| crystal | symmetry | system | measured | theory | remark | result |
|---|---|---|---|---|---|---|
| Ag2CdSnTe2Se2 | Fmm2 | - | - | Boltzmann equation in r²SCAN+rVV10 | without scattering by electrons | ratio of the lattice thermal conductivity in r2SCAN with dispersion forces at 300 K in the best direction to that in the worst 1.6; lattice thermal conductivity in r2SCAN with dispersion forces at 300 K in the worst direction 0.45 W/(m K); mean lattice thermal conductivity at 300 K by the Boltzmann equation in r2SCAN 0.59 W/(m K) |
| GaSiS3 | P-31m | - | - | r²SCAN+rVV10 | - | lattice thermal conductivity along a at 300 K by the Boltzmann equation in r2SCAN 4.43 W/(m K); lattice thermal conductivity along b at 300 K by the Boltzmann equation in r2SCAN 4.43 W/(m K); lattice thermal conductivity along c at 300 K by the Boltzmann equation in r2SCAN 1.63 W/(m K); free path beyond which half of the heat is carried at 300 K by the Boltzmann equation in r2SCAN 53.3 nm; mean lattice thermal conductivity with one isotope of each element at 300 K by the Boltzmann equation in r2SCAN 3.53 W/(m K); share of the heat-carrying phonons' scattering that is by four-phonon collisions at 300 K by the Boltzmann equation in r2SCAN 6.5 % |
| VSbO5 | Cc | - | - | r²SCAN, harmonic | - | lowest optical phonon at Γ (negative if imaginary) by r2SCAN 50 cm⁻¹; highest phonon at Γ without the LO shift by r2SCAN 1070 cm⁻¹; lowest phonon among the waves that double the cell (negative if imaginary) by r2SCAN 18 cm⁻¹; most imaginary phonon (negative, or 0 if there is none) by r2SCAN 0 cm⁻¹; top of the phonon spectrum by r2SCAN 1073 cm⁻¹; mean phonon frequency by r2SCAN 395 cm⁻¹ |
| SrLa4ON4 | I4/m | - | - | DFT-HSE06 | - | computed band gap 1.37 eV |
| BaAu2Cd3 | C2/m | - | - | DFT-r2SCAN | - | net magnetic moment 0.00 μB per atom |
| Ti2SiN | P6_3/mmc | - | - | DFT-r2SCAN | - | width of the hyperbolic range of photon energy 0.00 eV; chroma C* 3; lightness L* 77; redness a* -3; yellowness b* 1; least plasma energy over polarisations 2.64 eV |
| Cu3Mg2O5 | Cmmm | - | - | r²SCAN+U | - | net magnetic moment 0.00 μB per atom |
| Ta3C2 | Immm | - | - | DFT-r2SCAN | - | density 14.64 g/cm³; energy above competing phases 54 meV/atom; cohesive energy 8.48 eV/atom; states at Fermi level 0.34 per eV per atom |
| Zn2SnGeN4 | I-4 | - | - | DFT-HSE06 | - | computed least direct gap 2.03 eV; computed band gap with spin-orbit coupling 2.03 eV |
| Sr6CaSn(BO3)6 | R-3 | - | - | DFT-r2SCAN | - | lattice thermal conductivity along a at 300 K by the Boltzmann equation in r2SCAN 1.57 W/(m K); lattice thermal conductivity along b at 300 K by the Boltzmann equation in r2SCAN 1.57 W/(m K); lattice thermal conductivity along c at 300 K by the Boltzmann equation in r2SCAN 1.90 W/(m K); free path beyond which half of the heat is carried at 300 K by the Boltzmann equation in r2SCAN 19.2 nm; mean lattice thermal conductivity with one isotope of each element at 300 K by the Boltzmann equation in r2SCAN 1.69 W/(m K); share of the heat-carrying phonons' scattering that is by four-phonon collisions at 300 K by the Boltzmann equation in r2SCAN 11.6 % |
| Cd(H2PO2)2 | C2/c | - | - | r²SCAN+rVV10 | - | bulk modulus 25 GPa |
| chalcopyrite CdSiP2 | - | - | thermal conductivity 13.6 W/(m K) (chalcopyrite, single crystal) | Boltzmann equation in r²SCAN+rVV10 | - | ratio of the best direction's lattice thermal conductivity to the worst's at 300 K by the Boltzmann equation in r2SCAN 1.10; lattice thermal conductivity in its worst direction at 300 K by the Boltzmann equation in r2SCAN 12.07 W/(m K); mean width of the phonons, as a share of their frequency, in r2SCAN with dispersion forces at 300 K 0.8 %; mean lattice thermal conductivity at 300 K by the Boltzmann equation in r2SCAN 12.84 W/(m K) |
| ZnAlAsS | R3m | - | - | DFT-HSE06 | - | formation energy -0.79 eV per atom |
| WSbAsO6 | Amm2 | - | - | DFT-HSE06 | - | formation energy -1.61 eV per atom |
| LiTiS2 | R3m | - | - | DFT (LDA) | - | net magnetic moment 0.00 μB per atom |
| beta-As2Te3 | R-3m | - | As2Te3 (C2/m): formation enthalpy -0.078 eV/atom (298 K) | r²SCAN+rVV10 | - | formation energy 0.01 eV per atom |
| RbAg3Te2 | C2/m | - | - | DD-r²SCANH with spin-orbit coupling | - | computed band gap 1.12 eV |
| ilmenite-type MgGeO3 | R-3 | - | - | Boltzmann equation in the hybrid HSE06 | - | ratio of the best direction's lattice thermal conductivity to the worst's at 300 K by the Boltzmann equation in HSE06 1.29; lattice thermal conductivity in its worst direction at 300 K by the Boltzmann equation in HSE06 13.64 W/(m K); mean width of the phonons, as a share of their frequency, in HSE06 at 300 K 1.2 %; mean lattice thermal conductivity at 300 K by the Boltzmann equation in HSE06 16.26 W/(m K) |
| ScAsS | P4/nmm | (110) facet | - | r²SCAN+rVV10 | - | work function 4.51 eV |
| NaNbO2 | P6_3/mmc | - | volume 11.01 Å³/atom (diffraction) | DFT-r2SCAN | - | volume 10.9 Å³ per atom |
| CaSiTeO6 | P312 | temperature: 300 | - | Boltzmann equation in PET-MAD, on a structure that the potential relaxed and DFT didn't | - | mean lattice thermal conductivity at 300 K by the Boltzmann equation in a learned potential 14.04 W/(m K); lattice thermal conductivity in its best direction at 300 K by the Boltzmann equation in a learned potential 17.81 W/(m K); lattice thermal conductivity in its worst direction at 300 K by the Boltzmann equation in a learned potential 6.51 W/(m K); ratio of the best direction's lattice thermal conductivity to the worst's at 300 K by the Boltzmann equation in a learned potential 2.74; mean lattice thermal conductivity with one isotope of each element at 300 K by the Boltzmann equation in a learned potential 14.37 W/(m K); mean width of the phonons, as a share of their frequency, at 300 K by the Boltzmann equation in a learned potential 0.80 % |
| TlPr3O6 | Cmc2_1 | - | - | DFT-r2SCAN | - | volume 16.2 Å³ per atom |
| TbMgPd | P-62m | - | - | DFT-r2SCAN | - | volume 21.6 Å³ per atom |
| Ba2MnO3 | C2/c | (11-1) facet | - | r²SCAN+U | - | surface energy 0.75 J/m² |
| YPt5Al2 | I4/mmm | - | - | DFT-r2SCAN | - | root-mean-square Fermi velocity 7.15 10⁵ m/s; plasma frequency along a 4.04 eV; plasma frequency along b 4.04 eV; plasma frequency along c 4.23 eV |
| AlSiCN | Pmn2_1 | temperature: 300 | - | Boltzmann equation in r²SCAN | - | mean lattice thermal conductivity in r2SCAN at 300 K 255.32 W/(m K); lattice thermal conductivity in its worst direction at 300 K by the Boltzmann equation in r2SCAN 234.25 W/(m K); ratio of the best direction's lattice thermal conductivity to the worst's at 300 K by the Boltzmann equation in r2SCAN 1.26; mean width of the phonons, as a share of their frequency, at 300 K by the Boltzmann equation in r2SCAN 0.18 %; share of the lattice thermal conductivity that is tunnelling between modes at 300 K by the Boltzmann equation in r2SCAN 0.04 % |
| P2Te3O11 | P2_1/c | - | - | r²SCANh | - | electronic permittivity 3.58; lowest optical vibration at Γ 48 cm⁻¹; highest vibration at Γ, with the longitudinal shift 1196 cm⁻¹ |
| ZnSiP2 | P-4m2 | - | ZnSiP2 (I-42d): band gap 2.07 eV (experimental pseudodirect gap quoted from Landolt-Börnstein) | DFT-HSE06 | - | computed band gap 1.46 eV |
| LiMg2InTe4 | I-42m | - | - | r²SCAN+rVV10 | - | bulk modulus 33 GPa |
| Zr9TiIn2 | P4/mmm | - | - | DFT-r2SCAN | - | net magnetic moment 0.00 μB per atom |
| SrIrAs | P2_13 | - | - | r²SCAN+rVV10, from the Fermi surface | - | mean plasma frequency 2.59 eV |
| Fe4CoAl2 | R-3m | - | - | r²SCAN, harmonic | - | top of the phonon spectrum by r2SCAN 360 cm⁻¹; lowest phonon among the waves that double the cell (negative if imaginary) by r2SCAN 90 cm⁻¹; ratio of the lowest phonon gap's upper edge to its lower (1 if there is no gap) by r2SCAN 1; harmonic heat capacity per volume at 298 K by r2SCAN 3.08 MJ/(m³·K) |